First-principles data

Compound	Space group	Method	Result	lab value
tetragonal LaOCl	P4/nmm	rVV10	cell parameter a 4.144 Å; c-axis lattice parameter 6.954 Å	a = 4.119, c = 6.883 Å
tetragonal Pb2CsBr5	I4/mcm	PBE	cell parameter a 8.606 Å; c-axis lattice parameter 16.064 Å	a = 8.48, c = 15.25 Å (body-centered tetragonal, 300 K)
Mo2S3	P21/m	r2SCAN0	cell parameter a 6.076 Å; unit-cell parameter b 3.226 Å; c-axis lattice parameter 8.625 Å; β angle 102.24 deg	-
ZnCo2O4	Fd-3m	r2SCAN+D4	cell parameter a 8.043 Å	a = 8.06 Å (spinel)
LaPO4	P21/c	LAK	cell parameter a 6.558 Å; unit-cell parameter b 7.139 Å; c-axis lattice parameter 8.352 Å; β angle 126.46 deg	a = 6.839, b = 7.075, c = 6.508 Å (monazite, P21/n setting, powder XRD, on the paper's own axes)
SrAuSi3	I4mm	r2SCAN+D4	cell parameter a 4.404 Å; c-axis lattice parameter 9.901 Å	a = 4.409, c = 9.947 Å
cubic spinel zinc gallium oxide	-	PBE	cell parameter a 8.448 Å	a = 8.32 Å (spinel)
Pb2V3O18Se5	Pnma	r2SCANh	cell parameter a 17.001 Å; unit-cell parameter b 10.715 Å; c-axis lattice parameter 9.041 Å	a = 17.013, b = 10.71, c = 9.059 Å (293 K, diffraction, on the paper's own axes)
Li2WO4	R-3	r2SCAN+rVV10	cell parameter a 14.247 Å; c-axis lattice parameter 9.506 Å	a = 14.361, c = 9.602 Å (diffraction)
cubic Laves phase Ir2Gd	-	revPBE	cell parameter a 7.640 Å	a = 7.55 Å (C15 Cu2Mg type)
rock-salt lutetium(III) nitride	-	RPBE	cell parameter a 4.802 Å	a = 4.766 Å (rock-salt)
monoclinic gallium sesquiselenide	-	PBEsol	cell parameter a 6.658 Å; unit-cell parameter b 11.678 Å; c-axis lattice parameter 6.641 Å; β angle 108.72 deg	a = 6.661, b = 11.652, c = 6.649 Å (X-ray powder diffraction, on the paper's own axes)
orthorhombic Ba2SiO4	Pnma	revTPSS	cell parameter a 7.519 Å; unit-cell parameter b 5.788 Å; c-axis lattice parameter 10.242 Å	a = 7.507, b = 5.811, c = 10.22 Å (powder XRD, on the paper's own axes)
L12 PdCu3	Pm-3m	MS2	cell parameter a 3.655 Å	a = 3.662 Å (α', ordered Cu3Au type)
CuSr2O2Br2	I4/mmm	r2SCAN+rVV10	cell parameter a 3.970 Å; c-axis lattice parameter 17.254 Å	a = 3.991, c = 17.136 Å (single crystal, single-crystal X-ray diffraction)
perovskite potassium trifluoronickelate	Pm-3m	HSEsol	cell parameter a 3.969 Å	a = 4.013 Å (E2_1 (perovskite type))
spinel tricobalt tetraoxide	-	BLYP	cell parameter a 8.205 Å	a = 8.084 Å (spinel)
neodymium ditelluride	P4/nmm	vdW-DF3-opt2	cell parameter a 4.469 Å; c-axis lattice parameter 9.111 Å	a = 4.413, c = 9.026 Å (diffraction)
CuLa3GeSe7	P6_3	HSE06	cell parameter a 10.772 Å; c-axis lattice parameter 6.162 Å	a = 10.62 Å (hexagonal)
dodecacalcium hepta-aluminate	I-4	r2SCAN0	cell parameter a 11.947 Å; c-axis lattice parameter 11.850 Å	-
chalcopyrite AgInS2	I-42d	vdW-DF3-opt2	cell parameter a 5.877 Å; c-axis lattice parameter 11.349 Å	a = 5.828, c = 11.19 Å (chalcopyrite, L.T., 298 K)
CdEr2S4	Fd-3m	r2SCAN+D3	cell parameter a 11.105 Å	a = 11.135 Å (spinel)
Pb7O7BBr3	C2/c	AM05	cell parameter a 16.567 Å; unit-cell parameter b 8.947 Å; c-axis lattice parameter 21.673 Å; β angle 97.91 deg	-
PtTe	R-3m	r²SCAN	cell parameter a 3.974 Å; c-axis lattice parameter 20.748 Å	a = 3.961, c = 19.815 Å (ZrCl-type rhombohedral, 200 K, hexagonal setting, single crystal x-ray diffraction)
ThO2	Fm-3m	r2SCAN+D4	cell parameter a 5.591 Å	a = 5.596 Å (fluorite, 299 K, X-ray)
gadolinium orthovanadate	I4_1/amd	optB88-vdW	cell parameter a 7.234 Å; c-axis lattice parameter 6.371 Å	a = 7.223, c = 6.374 Å (293 K, diffraction)
tetraboron carbide	Cm	LDA	cell parameter a 8.674 Å; unit-cell parameter b 5.539 Å; c-axis lattice parameter 4.989 Å; β angle 118.70 deg	-
FeSO4	Pnma	LAK	cell parameter a 8.740 Å; unit-cell parameter b 6.863 Å; c-axis lattice parameter 4.804 Å	a = 8.704, b = 6.801, c = 4.787 Å (293 K, diffraction, on the paper's own axes)
roaldite (tetrairon mononitride)	-	vdW-DF3-opt2	cell parameter a 3.752 Å	a = 3.795 Å
Mn3B4	Immm	BEEF-vdW	cell parameter a 2.952 Å; unit-cell parameter b 3.000 Å; c-axis lattice parameter 12.701 Å	a = 2.96, b = 3.032, c = 12.86 Å (diffraction, on the paper's own axes)
Na6Si3OS8	P2_1/c	r2SCANh	cell parameter a 6.793 Å; unit-cell parameter b 14.309 Å; c-axis lattice parameter 17.470 Å; β angle 112.18 deg	-
calcite-type iron(II) carbonate	-	PBE0	cell parameter a 4.690 Å; c-axis lattice parameter 15.447 Å	a = 4.687, c = 15.383 Å (diffraction)